barium disilicide (BaSi$_2$) (space group C2/m, monoclinic) by PET-MAD-S 1.6 (machine-learned potential) → formation energy per atom -0.37 eV atom⁻¹; vs expt.: BaSi2 (Pnma): formation enthalpy = -140 kJ/mol (powder, Knudsen effusion vapour pressures)
TaMo$_3$C$_2$N$_2$ (space group P-6m2, hexagonal) by PET-OMAD-S (machine-learned potential) → formation energy per atom -0.55 eV atom⁻¹
Sc3AgIn2 (space group P4/mmm) by rMS-RPBEl (remark: doubtful: it includes the strain energy of another functional's geometry) → formation energy per atom -0.46 eV atom⁻¹
Nb4Rh4AsP3 (space group Pm) by r2SCAN → formation energy per atom -0.90 eV atom⁻¹
TaSn$_4$S$_5$Se$_5$ (space group Cm, monoclinic), sheet, 1 monolayer by r2SCAN+D3(BJ) → formation energy per atom -0.53 eV atom⁻¹
NiIrCu$_{12}$ (space group P-1, triclinic) by MACE-MPA-0 (machine-learned potential) → formation energy per atom 0.03 eV atom⁻¹
Nb4AgSnC2 (space group P-6m2) by r2SCAN+D3(BJ) → formation energy per atom -0.40 eV atom⁻¹
V$_5$Ge (space group Cmmm, orthorhombic) by r2SCAN-L (remark: doubtful: it includes the strain energy of another functional's geometry) → formation energy per atom -0.17 eV atom⁻¹